Simulation summary

crystal, space group, system, theory, remark, result, lab value
N4Nb2TaTi, P4/mmm, at 3 GPa, PW91, -, density of states within about 0.2 eV of the Fermi level 0.446 states/eV per atom, -
K3CO3F, R-3c, -2% biaxial strain in the (10-10) plane, HSE06@PBE, -, theoretical band gap 5.8 eV, -
AlGaO3, R32, -, GGA-PBE, -, volume 9 Å³/atom, -
TaNbP2, P-6m2, -, WC, doubtful: it includes the strain energy of another functional's geometry, formation energy -0.8 eV/atom, -
MoNbPt2, Pm, +2% biaxial strain in the (001) plane, GGA-PBE, -, density of states within about 0.2 eV of the Fermi level 0.911 states/eV per atom, -
GaHgSe2, I-42m, -, MACE-MPA-0 (machine-learned potential), -, formation energy -0.2 eV/atom, -
S2SeZn3, P3m1, at 3 GPa, GGA-PBEsol, -, change in volume -3.668 %, -
NiAs-type MnSe, -, +2% biaxial strain in the (0001) plane, PET-OMat-S (machine-learned potential), -, "energy relative to the unstrained cell 4.507 meV/atom; mean in-plane stress, positive in tension 1.802 GPa", -
Ge3N8Si3, Pm, -1% uniaxial strain along [001], GGA-PBE, -, hole mass (harmonic mean over directions) 1.219 m_e, -
HgSeTeZn, R3m, -, GGA-PBE, -, lowest optical phonon at the zone centre (negative if imaginary) 31.02 cm⁻¹, -
Ge4MnPd, I4/mcm, -, GGA-PBE, -, formation energy 0.0 eV/atom, -
Mg6O7Zn, R-3m, "+2.4% biaxial strain in the (0001) plane, other dimensions held", PET-MAD-S 1.6+D3(BJ) (machine-learned potential), -, "energy relative to the unstrained cell 13.68 meV/atom; mean in-plane stress, positive in tension 9.392 GPa", -
Al2MgS2Se2, I4_1md, -, GGA-PBE, -, mean electron effective mass 0.36 m_e, -
CdMgSeTe, Pmm2, -, GGA-PBEsol, without LO-TO splitting, highest zone-center phonon frequency 263 cm-1, -
C4MoZr3, C2/m, +3% uniaxial strain along [001], r²SCAN, -, "density of states within about 0.2 eV of the Fermi level 0.354 states/eV per atom; energy relative to the unstrained cell 14.01 meV/atom; uniaxial stress, positive in tension 12.21 GPa", -
InGaAsSb, R3m, -, PBE+D3(BJ), -, density of states within about 0.2 eV of the Fermi level 0.111 states/eV per atom, -
Co6PdPt, P4/mmm, -, PW91, -, density of states within about 0.2 eV of the Fermi level 1.126 states/eV per atom; spin polarisation near the Fermi level -71.95 %; largest spin moment on one atom 1.796 μB, -
As3Cd2Cs5, I4/mmm, -, GGA-PBEsol, -, formation energy -0.2 eV/atom, -
rock-salt ClNa, -, "+3% uniaxial strain along [111], other dimensions held", PBE+D3, without LO-TO splitting, highest zone-center phonon frequency 139 cm-1, "ClNa (Fm-3m): highest zone-centre phonon = 164 cm⁻¹ (film, far-infrared transmission)"
CdMnSSe, Cm, +1.2% shear strain between [010] and [001], PET-OMat-S (machine-learned potential), doubtful, energy relative to the unstrained cell 0.164 meV/atom; shear stress 0.153 GPa, -
SnGe3O8, P2, -, r²SCAN, -, volume 10 Å³/atom, -
GeMg4O8Si, C2/m, -, GGA-PBE, doubtful, theoretical band gap 3.2 eV, -
CdFe4O8Zn, F-43m, -, MACE-MPA-0 (machine-learned potential), not the ground state, shear modulus (Hill average) 62.19 GPa; Young's modulus (Hill average) 164.6 GPa; elastic constant C11 210.3 GPa; elastic constant C12 127.8 GPa; elastic constant C44 81.94 GPa; Poisson's ratio (Hill average) 0.323, -
Ge3HfF10, Pmmm, -, GGA-PBE, -, volume 12 Å³/atom, -
α-Al3Y, -, -, r²SCAN, -, density of states within about 0.2 eV of the Fermi level 0.279 states/eV per atom, -
KCu3MnS4, P-43m, -, GGA-PBEsol, -, lattice constant a 5.684 Å; density 3.734 g/cm³; mean distance to the nearest neighbour 2.298 Å; shortest distance from Mn to its first shell of neighbours 2.158 Å; longest distance from Mn to its first shell of neighbours 2.158 Å, -
NaScTi2O6, I-42m, -, BLYP, doubtful: it includes the strain energy of another functional's geometry, formation energy -3.1 eV/atom, -
CdHgTe3Zn, Cc, -, Stillinger-Weber (force field), -, bulk modulus 46 GPa, -
rhombohedral AlLaO3, R-3c, -, GGA-PBEsol, -, mean electronic relative permittivity 4.755; long-wavelength refractive index (mean over directions) 2.180; birefringence (extraordinary less ordinary index) -0.018, "electronic permittivity = 4.51 (perovskite, single crystal, FTIR reflectivity with factorized TO-LO fit), refractive index = 2 (single crystal, at 611 nm)"
Mo3W2, C2/m, +2% uniaxial strain along [001], EAM (force field), -, volume 16 Å³/atom, -
GeSiTiZr, Pmmm, -, PET-OMat-S (machine-learned potential), -, formation energy -0.5 eV/atom, -
MoSSe, -, "ultrathin sheet, +0.8% uniaxial strain in its plane, at right angles to a shortest lattice vector", GFN1-xTB (tight binding), -, theoretical smallest direct gap 1.333 eV, -